| Crystal | Symmetry | System | experiment | Theory | Remark | Result |
|---|---|---|---|---|---|---|
| Pb2Mn2Yb | I4/mmm | - | - | MACE-MPA-0 (machine-learned potential) | not the ground state | lowest ω_opt(Γ) (< 0 if imaginary) 39.06 cm-1 |
| AgInBi | R3m | - | - | rMGGAC | - | calculated bandgap energy 0.00 eV |
| Co2PdGeSi2 | P4/mmm | - | - | DFT (r2SCAN) | - | average volume per atom 12.3 Å3/atom |
| ZnNiRhMn | Pmmm | - | - | hybrid DFT (HSE06) | - | DOS within ~0.2 eV of E_F 0.252 states/eV per atom; spin polarisation near the Fermi level -20.23 %; highest spin magnetic moment among all atomic sites 4.125 μB |
| Hf3Br2Cl4 | P3m1 | -0.75% biaxial strain in the (0001) plane | - | HSE06+D3 | - | calculated smallest valence-to-conduction band gap at the same k-point 2.118 eV; reciprocal of the direction-averaged inverse hole effective mass 0.517 m_e; strain energy per atom 1.582 meV/atom; average in-plane stress (tensile positive) -1.372 GPa |
| Cu3Ag4Co | P3m1 | +0.75% (10-10) biaxial strain | - | DFT (r2SCAN) | - | magnetic moment per atom 0.24 μ_B/atom |
| CO2 | Cmce | - | - | SCAN | - | calculated bandgap energy 7.29 eV |
| wurtzite GaP | P63mc | shear strain of +1.12% between the [1-100] and [11-20] directions | unstrained GaP (F-43m): electron mass 0.35 m_e (298 K) | LMBJ | doubtful | m_e* 0.23 m_e |
| IrSi | P63/mmc | - | IrSi (Pnma): formation enthalpy -129 kJ/mol, or -0.667 eV per atom | DFT (PBEsol) | - | formation energy per atom -0.54 eV atom⁻¹ |
| ordered Ta0.5Nb0.5Pd3 | P-6m2 | -1% (11-20) biaxial strain | - | DFT (r2SCAN) | - | cell parameter a 5.477 Å; unit cell dimension c 4.601 Å; D_calc 12.56 g/cm³; nearest-neighbor distance averaged over all atoms 2.723 Å; shortest bond length from Pd to its first coordination sphere 2.718 Å; maximum first-shell bond length around palladium 2.808 Å |
| ordered MgS0.4Se0.2Te0.4 | Cm | - | - | hybrid DFT (HSE06) | - | average volume per atom 27.3 Å3/atom |
| Al7Co2Nb2Ta | Cm | +1.5% [010] uniaxial strain | - | rMS-RPBEl | - | DOS within ~0.4 eV of E_F 0.634 states/eV per atom |